Calculated properties

murashkoite (FeP)
functional: DFT-PBE
heat of formation: -0.61 eV per atom
observed: formation enthalpy -28 kcal/mol (298 K)

Na4PtPd in R-3m
functional: PET-OMat-S (machine-learned potential)
volume: 27.0 A^3/atom

ScAlN2 in R-3m
functional: GW (G0W0 from PBE)
calculated band gap E_g: 1.96 eV

Na2TaNbO6 in R3, +2% biaxial strain in the (0001) plane
functional: HSE06@PBE
calculated band gap E_g: 4.35 eV

WRuC in R3m
functional: PET-MAD-S 1.6 (machine-learned potential)
Hill-averaged shear modulus G_H: 125.0 GPa
VRH-averaged elastic modulus E: 332.3 GPa
elastic stiffness constant C11: 447.8 GPa
elastic stiffness constant C12: 217.0 GPa
elastic stiffness constant C13: 256.6 GPa
elastic stiffness constant C33: 604.0 GPa

TiSi2C2Sn in P3m1
functional: DFT-PBE
DOS near E_F (about ±0.2 eV): 0.422 states/eV per atom
largest local magnetic moment (spin contribution): 0.177 Bohr magnetons

Y3AlO6 in Cm, +2.25% shear strain between [100] and [010]
functional: DFT-PBE
average nearest-neighbor distance: 2.062 Å
minimum first-shell coordination distance d_min of Al: 1.742 Å
maximum first-shell bond length around aluminum: 1.911 Å

Mg2Cd2SeTe3 in Cm
functional: DFT-r2SCAN
volume: 32.6 A^3/atom

InSb in P4/mmm
functional: DFT-PBEsol
remark: without LO-TO splitting
highest-frequency Γ mode without LO–TO splitting: 93 cm-1
observed: InSb (zinc blende, F-43m): highest zone-centre phonon 180 cm⁻¹ (Raman spectroscopy)

Fe5MnO8 in F-43m
functional: SevenNet-l3i5 (machine-learned potential)
volume: 11.5 A^3/atom

NiAgPt2 in R-3m
functional: MACE-MPA-0 (machine-learned potential)
volume: 15.0 A^3/atom

HfTaTi6Si8 in Pmm2
functional: SevenNet-l3i5 (machine-learned potential)
heat of formation: -0.49 eV per atom

Zr2Si3C5 in P3m1
functional: DFT-r2SCAN
volume: 12.7 A^3/atom

hexagonal Sb2Te in P-3m1, -0.5% biaxial strain in the (0001) plane
functional: PBE+D3(BJ)
volume: 30.6 A^3/atom

L11 NiCu
functional: DFT-r2SCAN
remark: doubtful
DOS near E_F (about ±0.2 eV): 0.808 states/eV per atom
spin polarization around the Fermi energy: -54.97 %

Ag2Ni3SbO8 in R-3m, at 12 GPa
functional: DFT-PBEsol
lattice parameter along the a axis: 5.791 Å
unit-cell parameter c: 15.28 Å
calculated density: 7.201 g/cm³
average nearest-neighbor distance: 1.947 Å
minimum first-shell coordination distance d_min of Ni: 1.857 Å
maximum first-shell bond length around nickel: 1.979 Å

BaPbSn2O6 in Cm
functional: MACE-MPA-0+D3(BJ) (machine-learned potential)
heat of formation: -2.04 eV per atom

AgIn5Te8 in C2, at 2 GPa
functional: DFT-PBEsol
volume: 32.1 A^3/atom

Al2S3 in R3
functional: DFT (LDA)
calculated band gap E_g: 1.66 eV
observed: Al2S3 (α, P61): band gap 4.1 eV (300 K)

cubic ZrO2, at 5 GPa
functional: DFT-PBE
effective mass of electrons: 0.80 m_0

NiSnO3 in R3c
functional: mBJ
effective mass of electrons: 0.36 m_0

MnFePtNi in Pmm2, -1.5% biaxial strain in the (001) plane, other dimensions held
functional: DFT (LDA)
net magnetization: 0.00 μB/atom

InGaPSb in P3m1, -2.4% biaxial strain in the (0001) plane
functional: MACE-MPA-0+D3(BJ) (machine-learned potential)
softest optical mode frequency at q = 0 (negative if unstable): 50.49 cm-1

zinc blende BN, -1.2% uniaxial strain along [110]
functional: DFT-r2SCAN
remark: without LO-TO splitting
highest-frequency Γ mode without LO–TO splitting: 1074 cm-1
observed: unstrained BN (F-43m): highest zone-centre phonon 1054 cm⁻¹